Computed values

Compound & Symmetry & System & Theory & Remark & Result & experimental value \\
\hline
RbAlSi & P6₃/mmc, hexagonal & - & LDA & without LO-TO splitting & highest optical phonon frequency at Γ 444 cm⁻¹ & - \\
cubic lanthanum dihydride & - & +2% equibiaxial strain in (110) & PET-OMat-S (machine-learned potential) & - & strain-induced change in total energy 4.724 meV per atom; half-trace of the in-plane stress tensor (compression negative) 2.415 GPa & - \\
W3Si4 & I4/mmm & +1.12% shear strain between [110] and [001] & HSE06 & - & theoretical bandgap 0.00 eV & - \\
La₃YS₈ & P1, triclinic & - & PBE0 & - & theoretical minimum direct band gap 3.662 eV & - \\
spinel silicon nitride & - & +1.6% axial strain in the [001] direction & r²SCAN & - & average volume per atom 8.3 A^3/atom & unstrained Si3N4 (P63/m): volume = 10.39 Å³/atom (150 K, diffraction) \\
AlBiCl₆ & P312, trigonal & - & vdW-DF & - & E_form -1.62 eV atom⁻¹ & - \\
Sc₃TaO & Pm3̄m, cubic & - & GGA-PBEsol & - & resistivity ρ at 300 K 58.9 μΩ·cm & - \\
InGa₂N₂As & Imm2, orthorhombic & -1.5% equibiaxial strain in (001) & GGA-PBEsol & - & lowest ω_opt(Γ) (< 0 if imaginary) 59.97 cm⁻¹ & - \\